Simulation summary

PET-OMat-S (machine-learned potential) predicts that TiNiGa intermetallic (P-62m) has a ΔEf of -0.55 eV per atom.

r2SCAN+rVV10 predicts that CaCu5-type Co5La has a DOS within ~0.2 eV of EF of 1.331 states/eV per atom, a DOS spin polarization near EF of -77.95 % and a largest local spin magnetic moment μ_spin of 1.758 μ_B. When it is measured, the ordered moment is 1.6 μB (for Co, 293 K, time-of-flight neutron powder diffraction).

GGA-PBE predicts that the aluminum tantalum oxide AlTaO4 (I4_1md) (+3% biaxial (001) strain at constant perpendicular cell length) has a harmonic mean of the directional hole effective masses of 2.400 m_e, an E(ε) − E(0) of 24.19 meV/atom and an avg. in-plane stress (+ = tension) of 11.62 GPa.

PW91 gives the yttrium aluminum oxide YAlO3 (Imma) a calculated minimum direct band gap of 4.450 eV.

rev-vdW-DF2 predicts that CoBN2 (P-3m1) (at 8 GPa) has a cell length a of 2.569 Å, a unit cell dimension c of 12.05 Å, a density of 4.714 g/cm^3, an average nearest-neighbor distance of 1.610 Å and an average distance from the Co site to its 3 nearest neighbors of 1.736 Å.

vdW-DF2 predicts that Hf2Zr2NbN5 (R-3m) has a DOS within ~0.2 eV of EF of 0.370 states/eV per atom.

DFT-LDA gives an atomically thin sheet of HfSSe a calculated minimum direct band gap of 1.492 eV.

GGA-PBE gives Al2PAs (P3m1) (uniaxially strained by -2% along [0001]) an E(ε) − E(0) of 3.950 meV/atom and a uniaxial stress (tension positive) of -2.832 GPa.

PBEsol+SOC gives an atomically thin sheet of WSSe an electron effective mass of 0.59 m_e.

PET-OMAD-S (machine-learned potential) predicts that ZnSiN2 (P3m1) has a Voigt–Reuss–Hill shear modulus of 94.20 GPa, a Young's modulus E in the Hill approximation of 241.0 GPa, an elastic modulus C11 of 321.1 GPa, an elastic modulus C12 of 124.0 GPa, an elastic modulus C13 of 90.27 GPa and an elastic modulus C33 of 386.7 GPa.

GGA-PBEsol predicts that body-centered cubic Nb (remark: doubtful) has an average volume per atom of 17.4 A^3/atom. When it is measured, the volume is 18.56 Å³/atom (diffraction).

DFT-LDA gives Hf3Nb2Ga3 (P63/mcm) an average volume per atom of 17.5 A^3/atom. When it is measured, the volume is 18.30 Å³/atom (diffraction).

revTPSS gives SiSn (Cm) ((001) biaxial strain, ε = +2%) an avg. in-plane stress (+ = tension) of 1.093 GPa.

GGA-PBEsol gives PbGe (P63mc) (at 4.5 GPa) an enthalpy relative to the NiAs-type phase of 157.1 meV/atom.

GGA-PBE gives LiAlH4 (I41/a) (remark: doubtful) a harmonic mean of the directional hole effective masses of 1.069 m_e.

GGA-PBEsol gives LaC3O6H3 (R3m) a density of 3.341 g/cm^3, an average nearest-neighbor distance of 1.291 Å, a cell length a of 10.71 Å, a unit cell dimension c of 4.110 Å and an average distance from the La site to its 9 nearest neighbors of 2.557 Å.

GGA-PBE predicts that PtNiAl2 (Pmn21) (+1.5% biaxial strain in the (100) plane) has a DOS within ~0.2 eV of EF of 0.374 states/eV per atom, an E(ε) − E(0) of 3.279 meV/atom and an avg. in-plane stress (+ = tension) of 2.521 GPa.

r²SCAN gives Mn4Ca5CO13 (Pm) a largest local spin magnetic moment μ_spin of 3.720 μ_B.

GGA-PBE gives dhcp Al (P63/mmc) (+2.25% shear strain between [1-100] and [11-20]) (remark: without LO-TO splitting) a top zone-centre optical mode of 314 1/cm.

MACE-MPA-0 (machine-learned potential) predicts that NbC (P-6m2) has an elastic modulus C44 of 48.69 GPa, a Poisson's ratio (Hill) of 0.389, a longitudinal wave speed cL in a polycrystal of 7.772 km s⁻¹, a speed of sound (shear waves, polycrystal) of 3.319 km s⁻¹ and a Debye temperature from elastic wave velocities of 491.2 K. In the lab, NbC (Fm-3m) shows a Debye temperature of 742 K (from elastic constants, per gram-atom basis, average or preferred value). In the lab, NbC (fcc, Fm-3m) shows a Poisson's ratio of 0.21.

r²SCAN predicts that the zirconium titanium nitride ZrTiN2 (R-3m) has an average volume per atom of 10.8 A^3/atom.

GLLB-SC gives the cadmium mercury selenide Cd4HgSe5 (P3m1) (20% unlike-species pairs, P3m1 ordering) a calculated band gap of 0.65 eV.

GGA-PBEsol gives Li2SiWO6 (P4/m) (remark: doubtful) an electron effective mass of 0.82 m_e.

AM05 gives ZnGeN2 (R3m) (on the lattice of ZnSiN2) (remark: without LO-TO splitting) a top zone-centre optical mode of 862 1/cm. Measurements on unstrained ZnGeN2 (Pna21) find a highest zone-centre phonon of 785.9 cm⁻¹ (single crystal, polarized micro-Raman).

GGA-PBEsol predicts that the barium scandium niobium oxide Ba2ScNbO6 (P4/mmm) (uniaxially strained by +2% along [110]) has an average volume per atom of 13.9 A^3/atom.

WC predicts that Ni3Pd (P-6m2) has a net magnetization of 0.59 μB per atom. Experiment gives Ni0.75Pd0.25 (alloy, Fm-3m) a saturation moment per atom of 0.59 μB.

PET-MAD-S 1.6+D3(BJ) (machine-learned potential) predicts that tetragonal HfSrO3 (I4/mcm) ((001) biaxial strain, ε = -2.4%) has an E(ε) − E(0) of 15.86 meV/atom and an avg. in-plane stress (+ = tension) of -8.054 GPa.

PBE+U gives the cesium thallium vanadium oxide CsTlVO3 (Cmcm) a ΔEf of -2.00 eV per atom.

HSE gives chalcopyrite InCuSe2 (I-42d) a calculated minimum direct band gap of 0.765 eV. Measurements on InCuSe2 (I-42d) find a band gap of 1.02 eV (chalcopyrite, 300 K).

PET-MAD-S 1.6 (machine-learned potential) gives Suzuki phase MgLi6F8 an average volume per atom of 9.0 A^3/atom.

PBE0 gives an atomically thin sheet of lead oxide PbO an ionization potential (IP) of 5.49 eV.

GGA-PBEsol gives LiMnO2 (Fddd) (-2.25% biaxial strain in the (001) plane, other dimensions held) a calculated minimum direct band gap of 0.741 eV.